DFT results

Within hybrid DFT (HSE06), Na3VH6 (R-3) (in the Na3CrH6 lattice) is found to have a largest on-site spin moment of 1.382 Bohr magnetons. Within DFT (r2SCAN), YNiAuZn (R3m) (under biaxial strain of +0.75% in the (0001) plane) is found to have a strain component in the direction normal to (0001) of -0.945 %. Within DFT (r2SCAN), In3GaP3Sb (R3m) (-1.5% uniaxial strain along [1-100]) (remark: without LO-TO splitting) is found to have a highest optical phonon frequency at Γ of 354 cm⁻¹. Within DFT (r2SCAN), Pb3S2Se (C2/c) (under biaxial strain of -1.6% in the (001) plane) is found to have a volume of 27.2 Å³/atom. Hf6PtAl2 (P-62m) (under an applied pressure of 8 GPa) was studied in OFR2, where its volume equals 18.7 Å³/atom. zinc-blende CdS (F-43m) (-1% biaxial strain in the (110) plane) was studied in WC, where its volume equals 24.4 Å³/atom. In experiments on unstrained CdS (F-43m), the volume is 24.81 Å³/atom (diffraction). Cd6Se2TeS3 (P1) was studied in DFT (r2SCAN), where its volume equals 28.0 Å³/atom. Within RS-DDH, B2AlP2As (I-4m2) is found to have a computed electronic band gap of 1.22 eV. Al3As2Sb (P31m) was studied in DFT (PBEsol), where its lowest zone-center optical phonon frequency (negative if imaginary) equals 56.96 cm⁻¹. In3GaP3As (Cm) was studied in DSH, where its computed electronic band gap equals 1.20 eV. Within DFT (r2SCAN), La2YGe (P4/mmm) is found to have a density of states within about 0.2 eV of the Fermi energy of 1.119 states/eV per atom, a mean Fermi velocity ⟨vF⟩ of 3.567 10⁵ m/s, a direction-averaged Drude plasma frequency of 3.997 eV, a ħω_p,ab of 4.001 eV, a c-axis unscreened plasma energy of 3.988 eV and a ρ × λ (directional average) of 13.72 10⁻¹⁶ Ω m². AgRhCuSi (F-43m) was studied in DFT (PBEsol), where its volume equals 13.3 Å³/atom. Within DFT (PBEsol), Nb3Ru2Mo (Amm2) (remark: without LO-TO splitting) is found to have a highest optical phonon frequency at Γ of 264 cm⁻¹. Li2N3Br (P4/mbm) was studied in DFT (PBEsol), where its volume equals 14.3 Å³/atom. B3AlN3As (Amm2) (under an applied pressure of 1.5 GPa) was studied in SevenNet-l3i5 (machine-learned potential) (remark: without LO-TO splitting), where its highest optical phonon frequency at Γ equals 1043 cm⁻¹. CuAuS4Cl2 (C2) was studied in r²SCAN+D3(BJ), where its ρ equals 4.091 g/cm3, its mean NN distance equals 2.110 angstrom, its unit-cell parameter a equals 10.91 angstrom, its length of lattice vector b equals 8.114 angstrom, its lattice parameter c equals 4.215 angstrom and its conventional unit-cell parameter β equals 91.47 °. Within DFT (PBEsol), CsCaBr2Cl (Cmmm) is found to have a one-third of the trace of the high-frequency dielectric tensor of 3.066 and an orientationally averaged refractive index in the long-wavelength limit of 1.751. BaMgCu (P4/nmm) was studied in hybrid DFT (HSE06), where its bulk elastic modulus equals 12 GPa. Cd4Se3Te (P3m1) was studied in DFT (r2SCAN) (remark: without LO-TO splitting), where its highest optical phonon frequency at Γ equals 193 cm⁻¹. Within hybrid DFT (HSE06), AuInPd2 (Pmm2) is found to have a computed electronic band gap of 0.00 eV. Within PET-OMat-S (machine-learned potential), HfTiMoCu (P4mm) (in the HfTiMoPd lattice) (remark: without LO-TO splitting) is found to have a highest optical phonon frequency at Γ of 254 cm⁻¹. Within DFT (r2SCAN), K2PbSSe (P21/m) is found to have a one-third of the trace of the high-frequency dielectric tensor of 4.452 and an orientationally averaged refractive index in the long-wavelength limit of 2.110. Within optB88-vdW, LuGeTe (P4/nmm) is found to have an E_form of -0.84 eV atom⁻¹. Within DFT (r2SCAN), ScNbCr4 (F-43m) is found to have a lowest zone-center optical phonon frequency (negative if imaginary) of 199.1 cm⁻¹.